Simulation summary

Formula & Space group & Functional & Result & measured \\
\hline
Fr₅Sb₂Br₁₂ & C2/m, no. 12 & r2SCAN+rVV10 & calculated band gap 0.0 eV & - \\
K₂LaPuS₄ & P2/m, no. 10 & r2SCAN+rVV10 & electrons per atom (filled shells, K 3p) 6.0; band centre from the valence band top (filled shells, K 3p) -13.97 eV; electrons per atom (filled shells, La 5d) 1.7; electrons per atom (filled shells, La 4f) 0.2; band centre from the valence band top (filled shells, La 4f) -2.13 eV; electrons per atom (filled shells, Pu 6d) 2.0 & - \\
tinaksite (K₂NaCa₂TiSi₇O₁₉(OH)) & - & DFT (r2SCAN) & volume 13 Å³/atom & volume = 12.91 Å³/atom (diffraction) \\
C₂H₁₂F₄N₂O₂V & P2₁, no. 4 & r2SCAN+U+rVV10 & nearest neighbours (H–O) 0.98 Å; nearest neighbours (N–H) 1.03 Å; nearest neighbours (H–C) 1.09 Å; nearest neighbours (V–O) 1.63 Å; nearest neighbours (H–F) 1.64 Å & - \\
C₂₄H₃₆N₂O₄S₂ & P1̄, no. 2 & hybrid DFT (HSE06) & calculated least direct gap 4.76 eV; calculated band gap with spin-orbit coupling 4.76 eV & - \\
Rb4SrPu3O12 & Im-3m & DFT (r2SCAN) & magnetic moment 0.3 μB/atom & - \\
Y₈RuCu₂ & C2/m, no. 12 & DFT (r2SCAN) & plasma frequency 1.89 eV; rms Fermi velocity 2.37 ×10⁵ m/s; resistivity times mean free path 34.3 ×10⁻¹⁶ Ω m²; lowest plasma frequency 1.61 eV; highest plasma frequency 2.26 eV; resistivity times mean free path along best axis 24.1 ×10⁻¹⁶ Ω m² & - \\
CaZrCu2 & P4/mmm & DFT (r2SCAN) & states at the Fermi level per eV per atom of its element (Ca 3d) 0.61; states at the Fermi level per eV per atom of its element (Zr 4d) 1.12; states at the Fermi level per eV per atom of its element (Cu 3d) 0.13 & - \\